Calculated properties

Compound; Symmetry; Functional; E_f [eV per atom]; observed
Ca2TeCl2; P-3m1, trigonal; LDA; -2.25; -
Li2S; P6_3/mmc, hexagonal; PBEsol; -1.17; Li2S (Fm-3m): formation enthalpy = -441.4 kJ/mol (298 K)
Pt5Sn; Cmmm, orthorhombic; PBEsol; -0.23; -
Cu3AgCd2Ge2Se4Te4; P1, triclinic; PBEsol; -0.21; -